With GGA-PBE, we obtain for ordered Sc$_{0.6}$Al$_{0.4}$N (R$\bar{3}$m) a cell volume per atom of 10 Å³/atom.
Calculations on ordered Sn$_{1.5}$Ge$_{0.5}$C (P3m1) with GGA-PBE yield a cell volume per atom of 21 Å³/atom.
With EAM (force field), we obtain for CoNi$_2$Pd (C2/m) (ε_[100] = -1%, uniaxial) a cell volume per atom of 12 Å³/atom.
With GGA-PBE, we obtain for Al$_2$GaO$_6$Sc (R3) a cell volume per atom of 10 Å³/atom.
With GGA-PBE, we obtain for NaCrSSe (R3m) a cell volume per atom of 20 Å³/atom.
With r²SCAN+D3(BJ), we obtain for ordered AlP$_{0.5}$As$_{0.5}$ (R3m) (-0.5% biaxial strain parallel to (0001)) a cell volume per atom of 21 Å³/atom.
With GGA-PBEsol, we obtain for Pt$_2$Y (Fd$\bar{3}$m) a cell volume per atom of 18 Å³/atom. As measured, it has a volume of 18.12 Å³/atom (diffraction).
With GFN1-xTB (tight binding), we obtain for AlAs$_2$Ga$_5$P$_4$ (P3m1) a cell volume per atom of 24 Å³/atom.